Simulation summary

Compound, Symmetry, Case, experimental value, Method, Remark, Calculated direct band gap [eV]
BaSrZr2O6, Pmm2, -, -, r2SCAN+rVV10, -, 4.034
Ga7As6Sb, I-4m2, +0.8% biaxial strain in the (001) plane, -, PBEsol, doubtful: the gap is so narrow that the bands may be crossed or inverted, 0.133
CaZn2P2, P-3m1, -, -, r2SCAN+rVV10, -, 1.471
alpha-NaS, -, at 2 GPa, -, HSE06@PBE, -, 2.838
orthorhombic CaHfO3, Pnma, "+1.5% biaxial strain in (100), no Poisson relaxation", -, HSE06@PBE, -, 6.398
Bi2O2Se, I4/mmm, applied [100]–[001] shear of +1.5%, -, LDA, -, 1.363
K2AgBiI6, Fm-3m, -, -, HSE06@PBE, -, 2.352
Li2PNbS6, R3, +2% [1-100] uniaxial strain, -, GW (G₀W₀@PBE), -, 1.598
BaWO4, I41/amd, -, -, HSE06@PBE, -, 6.280
P4S5, P21/m, -0.75% [001] uniaxial strain, -, PBE0, -, 4.002
hexagonal YAlO3, -, -, -, TPSS, -, 4.030
LaScO3, P63/mmc, +1% [0001] uniaxial strain, unstrained LaScO3 (Pnma): band gap 6.0 eV (onset of optical conductivity), PBE, -, 3.393